Calculated properties

Ag2HgSe2SiTe2 in C2 | r2SCANh | calculated energy gap 0.92 eV
intermetallic TcRu2 in Cmcm | r²SCAN | cell volume per atom 13.7 A^3/atom
larnite (dicalcium silicate) | r²SCAN | ΔEf -3.32 eV atom⁻¹; vs observed: formation enthalpy = -2255 kJ/mol (β (larnite), 298.15 K)
Ni2AlO2(BO3) in Pbam | r2SCAN+U | max. atomic moment 1.69 μ_B | saturation magnetic polarisation Js 0.00 T | energetic preference for ferromagnetism over the lowest-lying alternative ordering -6 meV per magnetic atom
intermetallic Ca3CdSn3 in C2/m | Meep, on r2SCAN | image contrast of the mask's dense lines 92.8 % | mask-induced best-focus difference between two pitches 14.3 nm
thallium holmium telluride TlHoTe2 in R-3m | HSE06 | lattice thermal conductivity along the most conductive direction at 300 K from the Boltzmann transport equation with HSE06 0.90 W/(m·K)
orthorhombic vanadium(V) oxide in Pmmn | HSEsol | cell volume per atom 12.7 A^3/atom; vs observed: volume = 12.80 Å³/atom (292 K, diffraction)
intermetallic ZrTi2Ni in Cmcm | r²SCAN | bulk modulus 126 GPa
copper mercury indium selenide CuHg2InSe4 in I-42m, carriers: holes | HSE06 | HSE06 hole effective mass along the lightest direction 0.66 m₀ | largest principal hole effective mass (HSE06) 0.81 m₀ | assured DOS mass md* for holes from HSE06 0.51 m₀ | valence band complexity factor Nv*K* from HSE06 0.6 | assured hole Fermi surface complexity factor (HSE06) 0.6 | minimum vertical separation between the two highest valence bands near the VBM (HSE06) 0.06 eV
intermetallic Sr4Ag3Zn in Pmm2 | r²SCAN | crystallographic density Dx 4.85 g cm⁻³ | E_compound − E_competing phases 0 meV atom⁻¹ | cohesive energy Ec 2.42 eV atom⁻¹ | DOS at EF 0.57 per eV per atom
intermetallic CoBe4(121) surface in I4/m, without spin polarization | r²SCAN | vacuum work function 5.16 eV
hafnium sulfide Hf4S in P2/c | r²SCAN | bulk modulus 122 GPa
neodymium iron oxide Nd3FeO6 in Cmc2_1 | HSE06 (remark: 4f levels left out) | calculated Eg^dir 4.69 eV | calculated band gap with SOC 4.25 eV
Cu3Au-type InNi3(221) surface | r²SCAN | vacuum work function 4.42 eV
S2Se2Y3 in C2/m | r²SCAN | cell volume per atom 25.6 A^3/atom
GeLu2O5 in C2/c | Boltzmann equation in r2SCAN | coherence fraction κC/(κP + κC) at 300 K from r2SCAN BTE calculations 16.12 % | lattice thermal conductivity anisotropy ratio κ_max/κ_min at 300 K (BTE, r2SCAN) 1.23 | smallest principal value of the lattice thermal conductivity tensor at 300 K calculated with the r²SCAN functional 2.29 W/(m·K) | average phonon linewidth-to-frequency ratio at 300 K from the Boltzmann transport equation with r2SCAN 2.32 % | average lattice thermal conductivity at 300 K from the Boltzmann transport equation with r2SCAN 2.59 W/(m·K)
cubic BaNbO3(310) surface | r2SCAN+rVV10 | γ_surf 1.70 J m-2
aluminum tantalum oxide AlTa2O6 in P4_2/mnm | PBE0 | cell volume per atom 10.7 A^3/atom
columbite-type cadmium metavanadate | r²SCAN | shear modulus μ 48 GPa | modulus of elasticity in tension 128 GPa
ruthenium antimonide RuSb in Pnma | Meep, on r2SCAN+rVV10 | WGP ER (λ = 365 nm) 29.7 dB | 365 nm transmittance as a wire-grid polarizer 65 %
Ba3GeO in Pnma | r2SCAN+rVV10 | shear modulus μ 23 GPa | modulus of elasticity in tension 59 GPa
intermetallic YPdGa in Pnma | r2SCAN+rVV10 | net spin moment 0.00 μ_B/atom
Cd4GeSe6 in Cc | perturbation theory (r2SCAN) | ε_inf specified in the AMSET settings 6.9
zirconium gold oxide Zr3AuO in Cmcm | r²SCAN | Λ at κ_cum/κL = 0.5 (r2SCAN phonon BTE, 300 K) 40.5 nm | Γ_4ph/Γ_total of heat-carrying phonons at 300 K (r2SCAN, BTE) 5.2 % | r2SCAN gain in phonon thermal conductivity at 300 K with all elements monoisotopic 1.11 %